Calculated properties

| Formula | Symmetry | Theory | Result | measured |
|---|---|---|---|---|
| AlSbI6 | P-1, #2 | PBE | net magnetization 0.00 Bohr magnetons per atom | - |
| Rb2CoI4 | P21/m, #11 | r2SCAN+rVV10 | cell volume per atom 41.6 Å³ per atom | volume 43.51 Å³/atom (diffraction) |